According to GGA-PBE, CaCoSi in P4/nmm has a density of 3.73 g/cm^3, a decomposition energy (negative if stable) of -9 meV/atom, a cohesive energy per atom of 4.36 eV atom⁻¹ and a N(EF) of 0.61 per eV per atom.
According to GGA-PBE, CsRh2Si2 in I4/mmm has a formation energy per atom of -0.5 eV atom⁻¹.
At the VASP (mBJ) level, a 2 µm Ga2AsP film with a doping density of 1 × 10^15 cm^-3 shows a VBR of 86.7 V and a field required for a hole-initiated impact ionization coefficient of 10⁴/cm of 0.467 MV/cm.
At the DFT code (r2SCAN) level, CuInSe2, doped with 10^20 cm⁻³ Mg, grown at 950 °C with anion share 0.8 and copper share 1 shows a log10 of the hole concentration in cm⁻³ of 20.98, a compensating charge density (log10 of the value in cm⁻³) of 18.83 and a supersaturation (μ − μ_sat) of -0.313 eV.
At the VASP (PBEsol, Makov-Payne) level, 2 nm HfO2/1.4 nm SiO2 stack with 4-fold coordinated fluorine next to yttrium in the HfO2 shows a log₁₀ of the threshold voltage shift ΔVth in mV of -0.703, a log₁₀ of the gate current density Jg in A/cm² of -3.33 and a log10 RTS noise [µV] of 1.90.
At the HSE06, with the vacuum from r2SCAN+rVV10 level, the (11-20) ilmenite-type zinc metastannate surface in R-3, #148 shows a HSE06 ionization potential of 8.92 eV and an electron affinity (EA) from the HSE06 hybrid functional of 5.52 eV.
According to HSE06, AgGaSnS4 in I-4 has a computed Eg^dir of 2.59 eV.
According to a learned potential (on structures that it relaxed and DFT didn't), CaZnOSe in P6_3mc, #186 (ion: Se, by: vacancy, directions: 1) has a ML-potential V_Se hopping barrier E_mig for the easiest percolating pathway of 1.40 eV.
According to r²SCAN, a (100)-oriented surface of Ta9O21(AsO4) in I-4, #82 has an E_surf of 1.4 J/m^2.
At the r²SCAN level, ytterbium platinum silicide (YbPtSi) in Pnma, #62 shows a density of 12.04 g/cm^3, a decomposition energy (negative if stable) of -63 meV/atom, a cohesive energy per atom of 5.28 eV atom⁻¹ and a N(EF) of 0.94 per eV per atom.
At the r2SCAN+rVV10 level, CrB-type ThCo shows a V/N of 20 Å^3/atom. As measured, it has a volume of 21.16 Å³/atom (diffraction).
At the GGA-PBE level, scandium zirconium telluride (Sc2Zr3Te10) in C2/m, #12 shows a V/N of 31 Å^3/atom.
According to r2SCAN+rVV10, the Y-Ir-Sn compound Y2IrSn in Fm-3m, #225 has a V/N of 23 Å^3/atom.
According to our DFT code (r2SCAN), c-AlN with 10^15 cm⁻³ of Mg incorporated during growth (1300 °C, anion share 1, 10^−1 bar hydrogen) and a subsequent anneal at 1100 °C (remark: hydrogen from H2 or its compound with the anion, whichever gives it the lower chemical potential; an upper limit) has a compensating charge density (log10 of the value in cm⁻³) of 12.
According to r²SCAN, the Ru(0001) slab with an extra 4 N (model 275669) has an energy change from the start of -2.12 eV.
At the r2SCAN+rVV10 level, KPbOF in P4/nmm shows a V/N of 22 Å^3/atom.
According to VASP (PBEsol with hybrid band edges), CuBr doped to 10^16 cm⁻³ with lithium and grown at 100 °C with the anion chemical potential a fraction 1 of the way from the anion-poor to the anion-rich limit has a log10 of the hole concentration in cm⁻³ of 15.26, an acceptor level above the valence band maximum of 0.238 eV, a compensating charge density (log10 of the value in cm⁻³) of 18.44 and a supersaturation (μ − μ_sat) of -0.434 eV.
At the r2SCAN+rVV10 level, Hf2Pb in I4/mmm shows a formation energy per atom of -0.1 eV atom⁻¹.
At the rev-vdW-DF2 level, TlAl3P2S2 in Amm2, #38 shows a computed band gap Eg of 1.1 eV.
According to HSE06, HfNH in R-3m has a computed band gap Eg of 2.2 eV.
At the r²SCAN level, barium rhodium tantalum oxide (Ba2RhTaO6) in P4/mmm, #123 shows a density of 8.10 g/cm^3, a decomposition energy (negative if stable) of 87 meV/atom and a cohesive energy per atom of 6.12 eV atom⁻¹.
At the r²SCAN level, Sr2Sm8S9F10 in I4/mmm, #139 shows a ⟨γ⟩_Wulff of 0.78 J/m^2, a proportion of the equilibrium particle surface occupied by the dominant facet type of 38 %, a flatness of the equilibrium crystal habit of 1.38, an elongation of the equilibrium crystal shape of 1, a Wulff crystal sphericity of 0.88 and a formation energy ΔEf for a 5 nm crystallite of -3.272 eV atom⁻¹.
According to HSE (25% exact exchange, 33% in cubic BN) defect energies in mass action, beryllium-doped BAs with a dopant concentration of 10^18.78 cm⁻³, annealed at 700 °C after growth at 900 °C, an anion share of 0.5 and a hydrogen partial pressure of 10^−1 bar (remark: in holes, at the solubility limit) has a log10 doping limit (cm⁻³) of 19.02.
According to an estimate of Ce³⁺'s light (PBEsol ΔSCF and a learned potential's force constants, scaled to measurement), dicalcium silicate in Fddd, #70 has an estimated Ce³⁺ 5d→4f emission energy of 3.12 eV.